W3Mo2 [C2/m], (001) surface, 14.9 Å film by PW91 → work function Φ 3.88 eV
Ta2NiS5 [Cmcm] by PBE+D3(BJ) → lattice constant a 3.365 Å, lattice parameter b 11.98 Å, lattice constant c 15.02 Å, density ρ 6.375 g/cm^3, mean NN distance 2.340 Å, mean interlayer distance 5.989 Å; vs lab value: a = 3.415, b = 12.146, c = 15.097 Å (orthorhombic, earlier experimental structure determination, on the paper's own axes)
InAl$_{2}$PAs$_{2}$(100) slab [Imm2, orthorhombic], t$_{film}$ = 6.1 Å by HSE06@PBE → calculated band gap E$_{g}$ 1.06 eV
LiO4I [I41/a], sheet, 1 layer by PBEsol+D3(BJ) → calculated direct gap E$_{g}$,dir 3.116 eV
zircon-type ScPO4 [I41/amd] by GGA-PBEsol → static k value 11.4
SnZnSe$_{2}$ [R3m, rhombohedral], 2D form, 2 ML by r2SCAN+D3(BJ) → cleaving energy 0.37 J/m2
NaBiSSe(11$\bar{2}$0) slab [R3m, rhombohedral], t$_{film}$ = 4.1 Å by AM05 → EA 2.48 eV
PtAu$_{2}$Cu$_{9}$ [P$\bar{3}$m1, trigonal] by PET-MAD-S 1.6 (machine-learned potential) → formation energy from the elements -0.08 eV per atom
SnSiC$_{2}$ [P3m1, trigonal], substitutional Sb impurity at the Si site (site 1 of 2), site fraction 1/8 by DFT-LDA (remark: doubtful: it includes the strain energy of another functional's geometry) → substitution energy 3.27 eV
GeSe2, sheet by GGA-PBE → work function Φ 5.64 eV
HfMo2Si6 [C222] by r²SCAN → formation energy from the elements -0.41 eV per atom
PtCuAl3 [P3m1] by GGA-PBE → single-crystal elastic constant C33 286.3 GPa, single-crystal elastic constant C44 69.24 GPa, VRH Poisson's ratio 0.262, aggregate compressional wave velocity V$_{P}$ 5.527 km s⁻¹, polycrystalline shear wave velocity 3.140 km s⁻¹, θ$_{D}$^el 414.3 K